crystal, space group, theory, V/N [Å³ per atom], measured
Ti3Ir2CoGa2Al, Amm2, MACE-MPA-0 (machine-learned potential), 15, -
ScZr2Ni2, P4/mbm, PBEsol, 17, -
V12Ga2NiPd, Fm-3, MACE-MPA-0 (machine-learned potential), 13, -
Ti2V2Ir, I4/mmm, PBEsol, 14, -
aluminum niobate, C2/c, r2SCAN, 9, -
cadmium cyanamide, I-42d, PBEsol, 17, CdCN2 (R-3m): volume = 13.10 Å³/atom (diffraction)
Cs6KNaS4, I-42m, WC, 39, -
ZrMn2B2, I4/mmm, PBEsol, 10, -
BaCaCdPAs, Cmc21, PBEsol, 27, -
columbite-type tin dioxide, -, HSE06, 12, SnO2 (P42/mnm): volume = 11.92 Å³/atom (diffraction)
cadmium tin phosphide, P-4m2, r2SCAN, 25, -
lithium thiogallate, I-42d, PET-MAD-S 1.6+D3(BJ) (machine-learned potential), 20, LiGaS2 (Pna21): volume = 19.90 Å³/atom (diffraction)
InTeS2, R-3m, PBEsol, 25, -
PdAu4SnAs2, Immm, r2SCAN, 19, -
HfTi2AlN, Cmcm, SevenNet-l3i5 (machine-learned potential), 15, -
IrNiCu5, Cm, r2SCAN, 12, -